crystal & space group & case & theory & remark & magnetic moment per atom [μB per atom] & experimental value \\
\hline
rhombohedral nickel titanium oxide (NiTiO₃) & R3c & - & GGA-PBE & not the ground state & 0.40 & NiTiO3 (R-3): saturation moment per atom 0.446 μB (in a saturating field, 1.5 K, pulsed-field magnetisation) \\
cubic vanadium nickel silicide (VNiSi) & F-43m & (110) facet, 5.8 Å film & r²SCAN & doubtful & 0.15 & - \\
cubic holmium nitride (HoN) & Fm-3m & (001) facet, 4.8 Å film & GGA-PBE & - & 2.01 & - \\
(11-20) hexagonal Ni-Ag compound NiAg surface & P-6m2 & 6.7 Å film & GGA-PBEsol & doubtful & 0.25 & - \\
(111) L12 Ni₃Fe surface & Pm-3m & 4.1 Å film & vdW-DF-cx & - & 1.19 & - \\
MnRhP4 & P2/m & (110) surface, 9.7 Å film & r²SCAN & - & 0.32 & - \\
CdCl2-type NiCl₂ & R-3m & ultrathin sheet, 3 layers & PBE+D2 & - & 0.67 & - \\
(001) monoclinic Co-Ir compound CoIr₂ surface & C2/c & 4.3 Å film & r²SCAN & doubtful & 0.94 & - \\
GdS & Fm-3m & (110) surface, 3.9 Å film & r²SCAN & not the ground state & 3.95 & - \\
monoclinic FeC₂N₂S₂ & C2/m & - & rev-vdW-DF2 & - & 0.57 & - \\
monoclinic ruthenium cobalt silicide (RuCoSi₂) & P2₁ & - & GGA-PBEsol & - & 0.19 & - \\
orthorhombic NiSnO₂Cl₂ & Pmm2 & ultrathin sheet, 1 layer & rev-vdW-DF2 & - & 0.33 & - \\
dhcp Co & P63/mmc & - & LDA & - & 1.59 & Co (close-packed cubic, Fm-3m): saturation moment per atom 1.7 μB \\
Co3Pd2 & I4/mmm & - & GGA-PBEsol & - & 1.18 & - \\
orthorhombic cobalt boride (Co₃B) & Pnma & - & r²SCAN & - & 1.03 & saturation moment per atom 0.84 μB (printed per 3d atom) \\
tetragonal sodium iridium oxide (Na₄IrO₄) & I4/m & - & r²SCAN & - & 0.11 & - \\
Mn2AuAl & Pmmm & (110) surface, 9.0 Å film & GGA-PBE & - & 1.68 & - \\
orthorhombic titanium chromium nitride (Ti₂CrN₃) & Immm & (001) facet, 17.5 Å film & r²SCAN & - & 0.38 & - \\
ZnNi3TiSiO8 & R3m & - & GGA-PBEsol & - & 0.43 & - \\
tetragonal vanadium niobium oxide (VNbO₄) & I4₁md & (110) facet, 4.7 Å film & PBE+U & - & 0.33 & - \\
trigonal CaMn₂PAs & P3m1 & - & r²SCAN & - & 0.98 & - \\
tetragonal titanium vanadium oxide (TiVO₄) & I-4m2 & (100) facet, 3.8 Å film & r²SCAN & - & 0.17 & - \\
(110) cubic Ru-Co-Ni-Al compound RuCoNiAl surface & F-43m & 6.1 Å film & GGA-PBEsol & doubtful & 0.53 & - \\
tetragonal Mn-Fe-Co compound MnFe₂Co & P4mm & - & GGA-PBEsol & - & 1.96 & - \\